ordered Zr0.5Ti0.5Se2 (P2/m) by revPBE => mean density of states in a window of roughly ±0.2 eV centred on EF 0.214 states/eV per atom
β-tin(IV) nitride by r²SCAN => electron effective mass m* 0.11 m₀
Ga6Se3TeS2, 2D slab by HSE06 => calculated E_gap 3.08 eV
MgCdZn2O4 (Cm), (010) surface, 5.0 Å film by PBE+D3(BJ) => ionisation energy 5.70 eV
Si2N2O (Cmc21), neutral Si vacancy, 30-atom cell, from the pure elements by MACE-MPA-0 (machine-learned potential) => formation enthalpy 12.09 eV
NaLiTaNbO6 (R3) by PBE => calculated density 5.307 g/cm3, mean nearest-neighbour distance 1.976 Å, cell length a 5.324 Å, lattice constant c 15.29 Å, mean Li–neighbor distance (6 nearest neighbors) 2.345 Å, mean Na–neighbor distance (6 nearest neighbors) 2.401 Å
fcc calcium (Fm-3m) by MACE-MPA-0 (machine-learned potential) => aggregate compressional wave velocity VP 3.996 km s⁻¹, aggregate shear-wave velocity VS 2.044 km s⁻¹, Debye temperature from elastic constants 195.1 K; vs measured: longitudinal speed of sound 4.39 km/s, transverse speed of sound 2210 m/s (α (Cu type, fcc)), Debye temperature 230 K (fcc, 298 K, calorimetric)
α-cristobalite silicon dioxide, (001) surface, 7.0 Å film by r²SCAN => ionisation energy 8.44 eV; vs measured: SiO2 (amorphous): ionisation energy 9.4 eV
TiSnPt2S2Se6 (Cm) by LAK => reciprocal of the direction-averaged inverse hole effective mass 0.597 m₀
NiCdSb4 (P2_1/c), (001) surface, 6.6 Å film by PET-OMat-S (machine-learned potential) => surface formation energy 0.29 J/m^2
SnSi7C8 (Pm), neutral C vacancy (site 6 of 8), 32-atom cell by PBE+D3 => calculated widest DOS gap near the Fermi level EF 0.535 eV, calculated ε(lowest unoccupied) − ε(highest occupied) 0.000 eV
CdZnS2 (R3m), (11-20) surface, 7.9 Å film by PW91 => surface formation energy 0.41 J/m^2
ordered Zr0.5Ti0.5C (R-3m), neutral vacant titanium site, 28-atom cell, from the pure elements by PET-OMAD-S (machine-learned potential) => formation enthalpy 9.35 eV
ordered Si0.125Ge0.875 (Amm2), gallium replacing germanium (site 4 of 5), 1 in 28 by LDA (remark: doubtful: it includes the strain energy of another functional's geometry) => energy of substitution 0.08 eV
Sc2InN3 (P-3m1), titanium replacing scandium (site 1 of 2), 1 in 12 by PBE => cell length a 3.231 Å, lattice constant c 15.80 Å, mean distance between the dopant and its 6 nearest neighbours 2.173 Å, ΔV_atom/V_atom -1.007 %
Li2VAlO4 (Pmmn), (100) surface, 8.1 Å film by r2SCAN+D3(BJ)-ATM => net magnetization 0.25 μB/atom